DFT results

formula	symmetry	experiment	method	result
cubic Na3SbSe4	I-43m	-	HSE06	calculated smallest direct gap 1.92 eV; calculated band gap in the presence of spin-orbit coupling 1.87 eV
triclinic Ag2HgGeTe3S	P1	-	r2SCAN+rVV10	calculated smallest direct gap 0.63 eV
CaHgO2	R-3m	-	HSE06	calculated smallest direct gap 4.31 eV; calculated band gap in the presence of spin-orbit coupling 3.79 eV; ρ 6.48 g/cm³; formation energy with respect to competing phases -129 meV atom⁻¹
LiMgNbO4	P4322	-	HSE06	calculated smallest direct gap 5.50 eV; calculated band gap in the presence of spin-orbit coupling 5.46 eV
trigonal SrCdSbH	P3m1	-	HSE06	calculated smallest direct gap 1.99 eV
rhombohedral InGeSe	R-3m	-	HSE06+D3	calculated smallest direct gap 0.79 eV; calculated band gap in the presence of spin-orbit coupling 0.76 eV; ρ 5.61 g/cm³; formation energy with respect to competing phases 13 meV atom⁻¹
GaS	Pnnm	GaS (P63/mmc): smallest direct gap = 2.79 eV (powder, diffuse reflectance); GaS (beta polytype, hexagonal, P63/mmc): band gap = 2.59 eV (77 K)	HSE06	calculated smallest direct gap 2.93 eV; calculated band gap in the presence of spin-orbit coupling 2.65 eV
monoclinic KBiO2	C2/c	-	r2SCAN	calculated smallest direct gap 2.15 eV
cubic PtSnTe	P213	-	HSE06	calculated smallest direct gap 0.54 eV
orthorhombic Ga5As3Se3	Pmm2	Ga2.5As1.5Se1.5 (alloy, sphalerite, F-43m): band gap = 1.6 eV (conductivity and Hall vs temperature)	HSE06	calculated smallest direct gap 1.41 eV; calculated band gap in the presence of spin-orbit coupling 1.38 eV
monoclinic Cu2CdSnSeS3	Cm	-	HSE06	calculated smallest direct gap 0.97 eV; calculated band gap in the presence of spin-orbit coupling 0.95 eV
UTiNb2O10	Fddd	-	HSE06	calculated smallest direct gap 4.05 eV; calculated band gap in the presence of spin-orbit coupling 3.81 eV